Calculated properties

## cobalt aluminum oxide spinel
LDA results
lattice parameter along the a axis: 8.010 Å
density: 4.573 g/cm³
mean nearest-neighbour (NN) spacing: 1.903 Å
shortest O–X distance (X in the first shell): 1.900 Å
maximum first-shell O–neighbour separation r$_{max}$: 1.923 Å
lab value: a = 8.107 Å (spinel, normal spinel), density = 4.5 g/cm³ (spinel, X-ray density)

## Mg$_{5}$ZnO$_{6}$ [#12], -1% equibiaxial strain in (001)
PBE results
lattice parameter along the a axis: 13.00 Å
lattice parameter b: 2.987 Å
c lattice constant: 6.054 Å
density: 4.105 g/cm³
mean nearest-neighbour (NN) spacing: 2.104 Å
shortest Mg–X distance (X in the first shell): 2.096 Å

## Cs$_{2}$HF [#166]
PBE results
lattice parameter along the a axis: 4.419 Å
c lattice constant: 21.77 Å
density: 3.867 g/cm³
mean nearest-neighbour (NN) spacing: 3.109 Å
shortest F–X distance (X in the first shell): 3.086 Å
maximum first-shell F–neighbour separation r$_{max}$: 3.086 Å

## ordered In₀.₂₅Ga₀.₂₅Al₀.₅N [Cm, no. 8], under uniaxial strain of +4.5% in the [001] direction
PBE results
lattice parameter along the a axis: 12.05 Å
lattice parameter b: 3.210 Å
c lattice constant: 11.82 Å
density: 4.909 g/cm³
mean nearest-neighbour (NN) spacing: 1.952 Å
shortest Ga–X distance (X in the first shell): 1.927 Å

## WMoN$_{2}$ [#12], -0.5% [010] uniaxial strain
PBE results
lattice parameter along the a axis: 12.52 Å
lattice parameter b: 2.840 Å
c lattice constant: 7.590 Å
density: 12.64 g/cm³
mean nearest-neighbour (NN) spacing: 2.171 Å
shortest W–X distance (X in the first shell): 2.156 Å

## GeScInSe4 [I-4m2], -1% uniaxial strain along [001]
PBEsol results
lattice parameter along the a axis: 5.482 Å
c lattice constant: 10.83 Å
density: 5.593 g/cm³
mean nearest-neighbour (NN) spacing: 2.680 Å
shortest In–X distance (X in the first shell): 2.741 Å
maximum first-shell In–neighbour separation r$_{max}$: 2.753 Å

## MnZnTi₂O₆ [R3]
PBE results
lattice parameter along the a axis: 5.141 Å
c lattice constant: 14.18 Å
density: 4.789 g/cm³
mean nearest-neighbour (NN) spacing: 1.927 Å

## V$_{3}$PdCu$_{3}$Mg [#99], +1.2% equibiaxial strain in (001)
PBEsol results
lattice parameter along the a axis: 3.811 Å
c lattice constant: 7.350 Å
density: 7.376 g/cm³
mean nearest-neighbour (NN) spacing: 2.567 Å
shortest Mg–X distance (X in the first shell): 2.568 Å
maximum first-shell Mg–neighbour separation r$_{max}$: 2.789 Å

## Co$_{4}$HfZrSi$_{4}$ [#12], +1.5% equibiaxial strain in (100)
PBE results
lattice parameter along the a axis: 10.25 Å
lattice parameter b: 3.792 Å
c lattice constant: 7.581 Å
density: 7.496 g/cm³
mean nearest-neighbour (NN) spacing: 2.381 Å
shortest Zr–X distance (X in the first shell): 2.924 Å

## wurtzite indium(III) phosphide
LDA results
lattice parameter along the a axis: 4.108 Å
c lattice constant: 6.749 Å
density: 4.909 g/cm³
mean nearest-neighbour (NN) spacing: 2.519 Å
lab value: InP (F-43m): density = 4.79 g/cm³ (300 K); InP (P63mc): a = 4.142, c = 6.801 Å (nanostructure, X-ray diffraction)

## MnAs$_{2}$O$_{6}$ [#162]
PBE results
lattice parameter along the a axis: 4.885 Å
c lattice constant: 4.737 Å
density: 5.102 g/cm³
mean nearest-neighbour (NN) spacing: 1.908 Å
shortest As–X distance (X in the first shell): 1.868 Å
maximum first-shell As–neighbour separation r$_{max}$: 1.868 Å
lab value: a = 4.796, c = 4.692 Å (neutron powder diffraction)

## Sn$_{2}$GeSiO$_{8}$ [#35], -1.5% [001] uniaxial strain
PBEsol results
lattice parameter along the a axis: 6.439 Å
lattice parameter b: 6.459 Å
c lattice constant: 5.937 Å
density: 6.269 g/cm³
mean nearest-neighbour (NN) spacing: 1.868 Å
shortest O–X distance (X in the first shell): 1.790 Å

## Ta$_{2}$SiGe [#47], under an applied pressure of 3 GPa
PBE results
lattice parameter along the a axis: 3.562 Å
lattice parameter b: 3.827 Å
c lattice constant: 4.742 Å
density: 11.88 g/cm³
mean nearest-neighbour (NN) spacing: 2.614 Å
shortest Ge–X distance (X in the first shell): 2.614 Å

## LiAg$_{2}$H$_{6}$ [#150]
PBEsol results
lattice parameter along the a axis: 4.623 Å
c lattice constant: 4.320 Å
density: 4.749 g/cm³
mean nearest-neighbour (NN) spacing: 1.823 Å
shortest H–X distance (X in the first shell): 1.802 Å
maximum first-shell H–neighbour separation r$_{max}$: 1.971 Å

## ZrNbCN [#99], -3% equibiaxial strain in (001)
PBE results
lattice parameter along the a axis: 3.123 Å
c lattice constant: 18.44 Å
density: 7.760 g/cm³
mean nearest-neighbour (NN) spacing: 2.209 Å
shortest N–X distance (X in the first shell): 2.209 Å
maximum first-shell N–neighbour separation r$_{max}$: 2.396 Å

## ScPb2SbO6 [Fm-3m], -0.5% biaxial strain in the (111) plane
PBE results
remark: doubtful: the cells may differ in a second way, such as a distortion that only some of them made, so their differences needn't come from the stated change
lattice parameter along the a axis: 8.198 Å
density: 8.165 g/cm³
mean nearest-neighbour (NN) spacing: 2.152 Å
shortest Sb–X distance (X in the first shell): 2.004 Å
maximum first-shell Sb–neighbour separation r$_{max}$: 2.004 Å
lattice strain Δd/d$_{0}$ of the (111) planes: 1.232 %
lab value: unstrained ScPb2SbO6 (double perovskite, Fm-3m): a = 8.105 Å

## Ta$_{5}$V$_{2}$C$_{6}$Si [#160]
r2SCAN results
lattice parameter along the a axis: 3.106 Å
c lattice constant: 57.31 Å
density: 11.51 g/cm³
mean nearest-neighbour (NN) spacing: 2.194 Å

## InGaAlAs3 [Cm]
r2SCAN results
lattice parameter along the a axis: 13.63 Å
lattice parameter b: 4.104 Å
c lattice constant: 5.824 Å
density: 4.919 g/cm³
mean nearest-neighbour (NN) spacing: 2.481 Å
interaxial angle β in the conventional cell: 115.3 deg

## TiMnSi$_{2}$ [#4], -0.5% [001] uniaxial strain
PBEsol results
lattice parameter along the a axis: 4.653 Å
lattice parameter b: 4.766 Å
c lattice constant: 4.637 Å
density: 5.138 g/cm³
mean nearest-neighbour (NN) spacing: 2.360 Å
shortest Mn–X distance (X in the first shell): 2.261 Å

## NbWS$_{4}$, 2D form
PBE results
lattice parameter along the a axis: 3.274 Å
lattice parameter b: 5.683 Å
mean nearest-neighbour (NN) spacing: 2.432 Å
out-of-plane distance between the outermost atoms: 3.144 Å
shortest Nb–X distance (X in the first shell): 2.460 Å
maximum first-shell Nb–neighbour separation r$_{max}$: 2.486 Å

## TaWSe4 [P-6m2]
PBE+D3(BJ) results
lattice parameter along the a axis: 3.353 Å
c lattice constant: 12.69 Å
density: 9.145 g/cm³
mean nearest-neighbour (NN) spacing: 2.565 Å
shortest Se–X distance (X in the first shell): 2.549 Å
maximum first-shell Se–neighbour separation r$_{max}$: 2.581 Å
lab value: W0.50Ta0.50Se2 (alloy, CdCl2 type, R-3m): density = 8.999 g/cm³ (powder, X-ray density)

## WMoGeSi3 [Amm2], -0.75% uniaxial strain along [001]
PBE results
lattice parameter along the a axis: 4.609 Å
lattice parameter b: 4.606 Å
c lattice constant: 7.909 Å
density: 8.638 g/cm³
mean nearest-neighbour (NN) spacing: 2.612 Å
shortest W–X distance (X in the first shell): 2.622 Å

## ScInGa$_{2}$O$_{6}$ [#164], -2% equibiaxial strain in (0001)
PBEsol results
lattice parameter along the a axis: 3.244 Å
c lattice constant: 12.12 Å
density: 5.940 g/cm³
mean nearest-neighbour (NN) spacing: 1.970 Å
shortest O–X distance (X in the first shell): 1.873 Å
maximum first-shell O–neighbour separation r$_{max}$: 2.173 Å

## LiFePO4 [Pnma], +0.5% biaxial strain in the (001) plane
PBEsol results
lattice parameter along the a axis: 10.28 Å
lattice parameter b: 5.994 Å
c lattice constant: 4.665 Å
density: 3.644 g/cm³
mean nearest-neighbour (NN) spacing: 1.697 Å
shortest Li–X distance (X in the first shell): 2.082 Å
lab value: LiFePO4 (olivine, Pnma): a = 10.324, b = 6.004, c = 4.694 Å (powder, Pnma setting, X-ray diffraction, on the paper's own axes); unstrained LiFePO4 (olivine, Pnma): density = 3.6 g/cm³ (theoretical density)